DFT results

Crystal, Space group, Theory, Remark, Calculated E_g [eV], lab value
mercury palladium bromide (HgPdBr6), #12, r2SCAN+rVV10, -, 0.51, -
barium gadolinium scandium sulfide (Ba3GdScS6), #167, DFT-HSE06, -, 2.87, -
full-Heusler Ru2TiSi, -, DFT-r2SCAN, -, 0.11, band gap 0.24 eV (polycrystal)
MnIrGe2, P21, DFT-HSE06, -, 0.00, -
LiB2PO6, #15, DFT-HSE06, -, 8.90, -
potassium strontium oxide (K6SrO4), #186, DFT-HSE06, -, 3.35, -
AgCoSe2, C2/m, DFT-HSE06, -, 0.49, -
Zr6IrGa2, P-62m, DFT-r2SCAN, -, 0.00, -
Tl2PbPuF8, Pmmm, DFT-HSE06, -, 2.73, -
C42H22N8O2, #5, DFT-HSE06, -, 1.41, -
Sm(HSeO3)(SeO3)·2H2O, #19, r2SCAN+rVV10, 4f levels left out, 4.92, -
Sc2PdGa, Fm-3m, DFT-r2SCAN, -, 0.00, -
francium mercury antimonide (Fr4HgSb2), #166, DFT-HSE06, -, 1.01, -
rubidium plutonium tin iodide (RbPuSnI6), #149, r2SCAN+rVV10, -, 1.05, -
Sr17Ge6N14, #2, DFT-HSE06, -, 0.56, -
Ge7Si9, #1, DFT-HSE06, -, 1.02, -
magnesium cobalt tantalum oxide (Mg2CoTa2O8), #15, r2SCAN+U, -, 3.43, -
Rb2NpO2Cl4, C2/m, DFT-HSE06, -, 3.31, -
SrMg4Au5 intermetallic, #123, DFT-r2SCAN, -, 0.00, -
cobalt titanium fluoride (CoTiF6), #148, DFT-HSE06, -, 3.93, -
barium bismuth ruthenium oxide (Ba2BiRuO6), #194, DFT-HSE06, -, 0.87, -
mercury chromium fluoride (HgCrF5), #15, DFT-HSE06, -, 3.91, -
strontium thorium zirconium nitride (Sr2ThZrN4), #10, DFT-r2SCAN, -, 0.43, -
rubidium thallium copper fluoride (RbTl2Cu2F7), #139, DFT-HSE06, -, 2.68, -